DFT results

Fe3 Ni2 Pt1 in P3m1, #156 / PBEsol / average volume per atom 11.8 Å³/atom
La1 Ni2 P2 in I4/mmm, #139 / RPBE / average volume per atom 15.9 Å³/atom; vs measured: volume = 15.47 Å³/atom (diffraction)
Co1 O2 Zn1 in P3m1, #156, P3m1 order with 17% unlike pairs / PBE+U / maximum local spin moment 2.764 Bohr magnetons
Mg1 O2 Sn1 in P2_1/m, #11, -1.5% biaxial strain in the (001) plane, other dimensions held / PBEsol / directionally averaged hole effective mass (harmonic mean) 1.171 m_e / strain-induced change in total energy 2.349 meV per atom / mean in-plane normal stress in the tension-positive convention -1.349 GPa
Al3 N7 Sc3 Y1 in R3m, #160, +3.6% biaxial strain in the (0001) plane / PBEsol / strain-induced change in total energy 39.21 meV per atom / mean in-plane normal stress in the tension-positive convention 15.99 GPa
rock-salt aluminium nitride / PET-OMat-S (machine-learned potential) / energy difference ΔE with respect to the zincblende phase 156.6 meV per atom
Cr1 Nb1 O2 S2 in Cmmm, #65 / LDA / net magnetization 0.45 μB per atom
GeSb2Te4 in R3m / LDA (remark: without LO-TO splitting) / highest-frequency Γ mode without LO–TO splitting 179 cm^-1; vs measured: GeSb2Te4 (alloy, R-3m): highest zone-centre phonon = 172.5 cm⁻¹ (film, Raman scattering at 633 nm)
Al2 C1 Cu1 Ge1 in P3m1, #156 / WC / calculated band-gap energy 0.00 eV
Ge1 N4 Si2 in Imma, #74, +1.2% uniaxial strain along [100] / CHGNet 0.3.0 (machine-learned potential) / average volume per atom 9.1 Å³/atom
cubic perovskite rubidium germanium triiodide, at 2 GPa / CHGNet 0.3.0 (machine-learned potential) / average volume per atom 39.1 Å³/atom; vs measured: RbGeI3 (Pm-3m) at ambient pressure: volume = 43.07 Å³/atom (diffraction)
Bi2 Mn1 Se4, 2D form / LDA / conduction band minimum below the vacuum level 4.83 eV
Ge1 O8 Si3 in P-4, #81, +1.5% biaxial strain in the (001) plane / r2SCAN / calculated band-gap energy 5.88 eV
Al1 Hf1 N3 Ti3 in P-3m1, #164, -1% uniaxial strain along [0001] / LDA / average volume per atom 11.3 Å³/atom
4H-carborundum, +4.5% biaxial strain in the (0001) plane, other dimensions held / r2SCAN / strain-induced change in total energy 73.86 meV per atom / mean in-plane normal stress in the tension-positive convention 22.99 GPa
Au1 Mn1 in Pm-3m, #221 / LDA (remark: not the ground state) / net magnetization 1.96 μB per atom
Ge3 Si5 Ti8 in C2/m, #12, -2% biaxial strain in the (100) plane / PBE / average volume per atom 15.1 Å³/atom
Co2 Ru1 Si6 in P-3m1, #164 / r2SCAN / electronic DOS in a window of about ±0.2 eV centered on the Fermi energy 0.340 states/eV per atom
Cd1 I4 Pb1 in P3m1, #156, +3.6% biaxial strain in the (0001) plane / r2SCAN+rVV10 / calculated direct band gap 2.434 eV
In1 La1 Sb1 in I4_1md, #109 / SevenNet-0 (machine-learned potential) (remark: doubtful: it relaxed to a cell whose proportions differ from the given one's by over 8%) / formation energy from the elements -0.63 eV/atom
K1 Li1 O6 Ta2 in R3, #146, at 1.5 GPa / PBE (remark: doubtful) / lattice constant a 5.601 Å / lattice parameter c 14.00 Å / D_calc 6.600 g cm⁻³ / min. O–1NN distance 1.901 Å / largest O–ligand distance in the first coordination shell 2.112 Å / ΔV/V_0 -1.026 %
Cd6 Se5 Te1 in R3, #146, +1% uniaxial strain along [0001] / bond-order (force field) / average volume per atom 28.6 Å³/atom
MgCl2 (anhydrous magnesium chloride) in P4_2/mnm, #136 / PW91 / m_e* 0.37 m_e
Ge1 O8 Zr3 in I-42m, #121, +1.6% biaxial strain in the (001) plane / PBE / ε_⊥ (normal to the (001) plane) -1.050 %